DFT results

| crystal | symmetry | system | method | remark | result | lab value |
|---|---|---|---|---|---|---|
| Nb | Im-3m | +2% biaxial strain in the (001) plane | GGA-PBE | - | volume 18.5 Å³ per atom | unstrained Nb (Im-3m): volume 18.07 Å³/atom (diffraction) |
| rhombohedral SnPb6SeTe6 | R3m | - | PET-OMAD-S (machine-learned potential) | - | bulk modulus 41 GPa | - |
| tetragonal Sr2ZrTiO6 | I4/m | - | GGA-PBEsol | without LO-TO splitting | highest zone-center phonon frequency 807 cm⁻¹ | - |
| trigonal GaAlNAs | P3m1 | under biaxial strain of -3% in the (0001) plane | r²SCAN | - | energy relative to the unstrained cell 19.43 meV/atom; mean in-plane stress, positive in tension -6.674 GPa | - |
| wurtzite InSb | P63mc | at 0.5 GPa | GGA-PBE | - | lowest optical phonon at the zone centre (negative if imaginary) 24.40 cm⁻¹ | - |
| cubic Ti4Fe2B | Fd-3m | - | GGA-PBE | - | largest spin moment on one atom 1.330 μB | - |
| trigonal InGa2Bi3 | P3m1 | - | PET-MAD-S 1.6 (machine-learned potential) | - | bulk modulus 39 GPa | - |
| LiNbO3-type ZnSnO3 | - | - | GGA-PBEsol | - | volume 11.3 Å³ per atom | - |
| rhombohedral In5Cl9 | R-3c | under an applied pressure of 1.5 GPa | GGA-PBEsol | - | volume 24.9 Å³ per atom | In5Cl9 (R-3c) at ambient pressure: volume 28.01 Å³/atom (diffraction) |
| tetragonal CdMgZn2Se4 | P-42m | - | PBE+D3(BJ) | - | hole mass (harmonic mean over directions) 0.272 m_e | - |
| hexagonal WSSe | P-6m2 | - | LDA | doubtful | mean electron effective mass 0.45 electron masses | - |
| GeTi3O8 | R3m | +1.2% biaxial strain in the (0001) plane | rigid-ion Morse (force field) | - | volume 22.9 Å³ per atom | - |